Simulation summary

| compound | symmetry | system | theory | volume [Å³ per atom] | measured |
|---|---|---|---|---|---|
| ordered AlP₀.₂₅As₀.₅Sb₀.₂₅ | #160 | - | MACE-MPA-0 (machine-learned potential) | 23.9 | - |
| B20 FeSi | - | +0.5% equibiaxial strain in (111) | PBE | 11.1 | - |
| CoTaS₄ | #187 | at a pressure of 0.5 GPa | rev-vdW-DF2 | 17.5 | - |
| B₂PN | #115 | -2.4% equibiaxial strain in (001) | PBEsol | 8.3 | - |
| ordered Hf₀.₅Zr₀.₅S₂ | #12 | - | PBE+D3(BJ) | 21.6 | - |
| C49 TiSi₂ | #63 | +1.5% equibiaxial strain in (010) | PBE | 14.6 | unstrained TiSi2 (Fddd): volume 14.14 Å³/atom (diffraction) |
| PtSn₂ | #164 | - | PBE+D3(BJ) | 22.6 | PtSn2 (Fm-3m): volume 22.25 Å³/atom (diffraction) |
| TaNbVN₃ | #6 | +2.4% equibiaxial strain in (100) | r2SCAN | 10.5 | - |
| MgZnGeSb₂ | #187 | at a pressure of 1.5 GPa | r2SCAN | 25.5 | - |
| NbSi₃C₂Ge₂ | #156 | at a pressure of 6 GPa | PBEsol | 13.8 | - |
| PdCoGeSi | #6 | - | SevenNet-0 (machine-learned potential) | 13.9 | - |
| KIn₂CP | #99 | - | MACE-MPA-0 (machine-learned potential) | 27.0 | - |